DFT results

PBEsol gives the (100) surface of CoAgIr [Imm2] (5.4 Å film) a calculated band gap E_g of 0.00 eV.

PBEsol+D3(BJ) predicts that SnGe2N4 [P21/m] has a calculated band gap E_g of 1.17 eV.

PBEsol gives ordered In0.5Ga0.5Se [P4/nbm] a calculated band gap E_g of 0.00 eV.

r2SCAN+D3(BJ) predicts that a sheet of Hf2TiSe6 [C2/m] (2 layers) has a calculated band gap E_g of 0.31 eV.

HSE06@PBE gives Al4As3Bi [P-4m2] a calculated band gap E_g of 1.17 eV.

rev-vdW-DF2 predicts that a 2D form of BAs [P-6m2] (1 layer) has a calculated band gap E_g of 0.78 eV. In the lab, bulk BAs (cubic, F-43m) shows a band gap of 1.81 eV.

rev-vdW-DF2 gives tetragonal InTe a calculated band gap E_g of 0.00 eV. As measured, InTe (I4/mcm) has a band gap of 0.22 eV (polycrystal, optical absorption).

r2SCAN predicts that the (100) facet of ordered W0.6Mo0.4 [C2/m] (6.5 Å film) has a calculated band gap E_g of 0.00 eV.

HSE06@PBE gives the (001) facet of Li2HOI [Pnma] (13.0 Å film) a calculated band gap E_g of 4.82 eV.

LDA predicts that a 2D form of GeTiO3 [R-3] (2 layers) (remark: doubtful: the cells may differ in a second way, such as a distortion that only some of them made, so their differences needn't come from the stated change) has a calculated band gap E_g of 1.19 eV.

PBE gives the (11-20) surface of 2H-CuAlO2 [P63/mmc] (7.2 Å film) a calculated band gap E_g of 1.48 eV.

LDA predicts that ordered Mg0.5Cd0.5Se [P3m1] has a calculated band gap E_g of 1.02 eV.